First-principles data

LDA (VWN) predicts that CoFe₂Ir₆Zr₃ (space group C2/m, No. 12) has an electronic density of states near the Fermi level (within about 0.4 eV) of 1.038 states/eV per atom, a spin polarisation near the Fermi level of -24.35 % and a largest local magnetic moment (spin contribution) of 1.821 μB. LDA gives TiVMo2N2 (space group Imm2) a ΔHf of -1.01 eV per atom. AM05 gives Hf₃Si (space group Pm3̄m, No. 221) (in the unit cell of Ti₃Si) an electronic density of states near the Fermi level (within about 0.2 eV) of 0.830 states/eV per atom and a Fermi velocity averaged over the Fermi surface of 4.603 10⁵ m/s. GGA-PBEsol gives YScHf2Ag2 (space group P-1) a ΔHf of -0.14 eV per atom. SevenNet-l3i5 (machine-learned potential) predicts that Heusler GaCo₂Ti (biaxially strained by +3% in the (001) plane) has an average volume per atom of 12.6 A^3/atom. When unstrained GaCo2Ti (Fm-3m) is measured, the volume is 12.50 Å³/atom (diffraction). MACE-MPA-0 (machine-learned potential) predicts that SiGe (space group R3̄m, No. 166) (biaxially strained by +0.75% in the (0001) plane) has an E_strain of 1.353 meV atom⁻¹ and a ⟨σ∥⟩ (tension positive) of 1.314 GPa. LDA gives GaScN₂ (space group Cm, No. 8) (uniaxial strain ε = +1% along [010]) a calculated band gap Eg of 1.79 eV. LDA predicts that CoMg₂O₃ (space group P3̄m1, No. 164) has a net spin moment of 0.50 μB/atom. PET-OMat-S (machine-learned potential) gives SnMnZn (space group P4/nmm, No. 129) (remark: not the ground state; without LO-TO splitting) a highest Γ-point phonon frequency of 218 cm-1. PET-OMat-S (machine-learned potential) predicts that SnCdGe₂P₄ (space group I4̄, No. 82) (remark: without LO-TO splitting) has a highest Γ-point phonon frequency of 322 cm-1. rVV10 predicts that Sn₄SeS₃ (space group Cm, No. 8) has a ΔHf of -0.57 eV per atom. PET-OMat-S (machine-learned potential) gives CuZr₆P₂ (space group P6̄2m, No. 189) an average volume per atom of 18.9 A^3/atom. r²SCAN gives InAlGaB₂N₅ (space group Cm, No. 8) (biaxially strained by -1.6% in the (001) plane) a calculated band gap Eg of 2.32 eV. MACE-MPA-0 (machine-learned potential) predicts that Co₂MoNb (space group Cmmm, No. 65) has a ΔHf of 0.00 eV per atom. CHGNet 0.3.0+D3(BJ) (machine-learned potential) predicts that H4PbNCl3 (space group R3) (+3.38% shear strain between [1-100] and [0001]) has an E_strain of 0.337 meV atom⁻¹ and a shear stress τ of 0.132 GPa. rVV10 predicts that α-MoTe₂ (+4.5% shear deformation between [11̄00] and [0001]) has an E_strain of 2.627 meV atom⁻¹ and a shear stress τ of 0.657 GPa. LDA predicts that Pb₂CuAs₃ (space group Cc, No. 9) (biaxially strained by -1.5% in the (010) plane) has an average volume per atom of 26.4 A^3/atom. GGA-PBEsol predicts that La₂B (space group R3̄m, No. 166) has a calculated band gap Eg of 0.00 eV. PBEsol+DMFT gives Fe2CoZn (space group P4mm) a maximum PM-phase persistent d-shell moment of 2.238 μB and a largest instantaneous d-shell magnetic moment of 2.561 μB. r²SCAN gives Cu₄NiCo₅La₂ (space group Cmmm, No. 65) an average distance between Co and its 8 nearest neighbours of 2.514 Å. optB86b-vdW gives Fe₂LaGe₂ (space group I4/mmm, No. 139) (under uniaxial strain of +1.6% in the [100] direction, other dimensions fixed) an electronic density of states near the Fermi level (within about 0.2 eV) of 0.741 states/eV per atom. HSE gives Cs2Ag2HfSe3S (space group P1) a calculated Eg^dir of 3.310 eV. r²SCAN+rVV10 predicts that Cu₃Ni₂Zr (space group P6/mmm, No. 191) (in the unit cell of ZrNi₂Zn₃) has a net spin moment of 0.00 μB/atom. PBEsol+D3(BJ) gives AsTe₂ (space group C2/m, No. 12) (+4.5% shear deformation between [001] and [010]) a lowest zone-center optical phonon frequency (negative if imaginary) of 39.44 cm-1. GGA-PBEsol gives GaBiS₃ (space group P2₁/m, No. 11) a harmonic average of the effective mass of holes over crystal directions of 1.402 m_e, a shear modulus (VRH average) of 8.54 GPa, a Young's modulus E in the Hill approximation of 22.73 GPa, a VRH Poisson's ratio of 0.332 and a longitudinal wave speed cL in a polycrystal of 2.633 km s⁻¹. r²SCAN predicts that Ba3As2O8 (space group R-3m) has an average volume per atom of 15.8 A^3/atom. Measurements on it find a volume of 15.63 Å³/atom (diffraction). EAM (force field) predicts that Al₂CuPt₃ (space group P3m1, No. 156) (biaxially strained by +3.6% in the (0001) plane) (remark: doubtful: it relaxed to a cell whose proportions differ from the given one's by over 8%) has a lowest zone-center optical phonon frequency (negative if imaginary) of 36.60 cm-1. r²SCAN+SOC gives InGaB3As5 (space group Cm) (remark: doubtful: it includes the strain energy of another functional's geometry) a ΔHf of -0.02 eV per atom. HSE predicts that W₃Ta (space group Immm, No. 71) (+2% biaxial strain parallel to (001), zero out-of-plane strain) has a calculated band gap Eg of 0.00 eV. BEEF-vdW predicts that PdZrBa₂O₆ (space group Fm3̄m, No. 225) has a harmonic average of the effective mass of holes over crystal directions of 2.806 m_e, a shear modulus (VRH average) of 86.41 GPa, a Young's modulus E in the Hill approximation of 214.9 GPa, a C11 of 270.6 GPa and a C12 of 74.30 GPa. r²SCAN gives Sn₂Eu (space group P3̄m1, No. 164) (remark: doubtful: it relaxed to a cell whose proportions differ from the given one's by over 8%) a net spin moment of 2.34 μB/atom. r²SCAN gives Au₃RbSi (space group R3m, No. 160) (biaxially strained by +1.5% in the (112̄0) plane) a calculated Eg^dir of 0.255 eV.